DFT results

With DFT (PBEsol), we obtain for a neutral interstitial Cu atom ($\mathrm{Cu_{i}}$) in Al$_{3}$NP$_{2}$ [C222, #21] (24 atoms/cell) a maximum host-atom displacement of 0.090 Å.
Calculations on 2H-GaS with PBE+D3 yield a harmonic average of the effective mass of holes over crystal directions of 0.413 mₑ.
With Vashishta (force field), we obtain for SiO$_{2}$ [C222$_{1}$, #20] a volume per atom of 14.4 Å3/atom. In the lab, it shows a volume of 15.08 Å³/atom (diffraction).
Calculations on N substituting for O in CaCl2-type TiO2 [Pnnm] (under -1.5% of biaxial strain in the (100) plane, 1 in 32) with DFT-LDA yield a total magnetization of the cell of 1 μB and a maximum local spin moment of 0.765 μB.
With SevenNet-0 (machine-learned potential), we obtain for YSc4N5 [I4/m] a volume per atom of 12.2 Å3/atom.
Calculations on a PbSnS$_{2}$(11-20) slab [R-3m, #166] (8.4 Å thick) with DFT (PBE) yield a specific surface energy of 0.16 J m-2.
With BLYP, we obtain for the (100) surface of YTiSi [P4/nmm] (4.0 Å film) an E$_{vac}$ − E$_{F}$ of 1.99 eV.
With PBE+D3(BJ), we obtain for Cd5ZnS5Se [P2] a calculated maximum gap around the Fermi energy of 1.131 eV and a calculated ε(lowest unoccupied) − ε(highest occupied) of 1.131 eV.
Calculations on an isolated sheet of SnGeSe$_{4}$ [P2/m, #10] (1-layer-thick film) with rev-vdW-DF2 yield an IP of 5.94 eV.
Calculations on the (100) surface of Cu3Al4 [C2/m] (13.1 Å film) with PBE+D3 yield an E$_{vac}$ − E$_{F}$ of 4.23 eV.
Calculations on NiRhAs2Se6 [C2] with DFT (PBE) (remark: doubtful: it includes the strain energy of another functional's geometry) yield a ΔH$_{f}$ of -0.18 eV per atom.
Calculations on an AgFeAs(001) slab [P4/nmm, #129] (6.1 Å thick) with MACE-MPA-0 (machine-learned potential) yield a specific surface energy of 0.58 J m-2.
With LAK, we obtain for LiGd$_{3}$Ag$_{4}$ [Im-3m, #229] a volume per atom of 25.1 Å3/atom.
Calculations on an isolated sheet of WMoS$_{4}$ [Pmmn, #59] (2-layer) with PBE+D3(BJ) yield an IP of 5.37 eV.
Calculations on a neutral Cs monovacancy (VCs) (site 4 of 4) in Cs$_{4}$WSeO$_{6}$ [P3, #143] (36 atoms/cell) with DFT-LDA yield a calculated maximum gap around the Fermi energy of 2.383 eV and a calculated ε(lowest unoccupied) − ε(highest occupied) of 0.000 eV.
With PBE+D3(BJ), we obtain for an As-on-Se substitution (AsSe) (3-fold site) in rhombohedral Bi$_{2}$Se$_{3}$ (8.33% As doping) a calculated ε(lowest unoccupied) − ε(highest occupied) of 0.000 eV.
Calculations on the (010) surface of Bi3SbSeTe5 [Cm] (4.3 Å film) with optB88-vdW yield an E$_{vac}$ − E$_{CBM}$ of 3.60 eV.
Calculations on an InGaTe$_{2}$(11-20) slab [R-3m, #166] (4.2 Å thick) with RPBE yield an IP of 5.05 eV.
With DFT (PBEsol), we obtain for a N-on-O substitution (NO) in β-BeO (12.5% N doping) a cell parameter a of 4.626 Å, a unit cell dimension c of 2.721 Å, a mean distance between the dopant and its 4 nearest neighbours of 1.699 Å and a volumetric strain based on volume per atom of 1.642 %.
With PBE0@PBE, we obtain for a 3C-SiC(110) slab [F-43m, #216] (9.2-Å-thick slab passivated with hydrogen) a calculated bandgap energy of 3.61 eV. Experiment gives bulk SiC (3C, F-43m) a band gap of 2.36 eV (approximate).
Calculations on Pt substituting for Co in CoNiSi4 [R-3m] (1 in 4) with DFT (PBEsol) (remark: doubtful: it includes the strain energy of another functional's geometry) yield a ΔE$_{sub}$ of 0.70 eV.
Calculations on a Bi-on-Ti substitution (BiTi) (6-fold site) in Ti$_{2}$NbCAs$_{2}$ [P3m1, #156] (1 out of 8) with DFT (PBE) yield a D(E) averaged from about 0.4 eV below to about 0.4 eV above E$_{F}$ of 0.601 states/eV per atom.
Calculations on neutral Y on the Ta site (YTa) (site 2 of 2) in LaYTa$_{2}$O$_{8}$ [C2, #5] (24 atoms/cell) with HSE06@PBE yield a calculated maximum gap around the Fermi energy of 4.095 eV, a calculated ε(lowest unoccupied) − ε(highest occupied) of 1.615 eV, a total magnetization of the cell of 2 μB and a maximum local spin moment of 0.296 μB.
With r2SCAN meta-GGA, we obtain for a Zr-on-Y substitution (ZrY) in matlockite-type YOCl (1 out of 8) a cell parameter a of 3.853 Å, a unit cell dimension c of 6.872 Å, a mean distance between the dopant and its 4 nearest neighbours of 2.119 Å and a volumetric strain based on volume per atom of 0.624 %.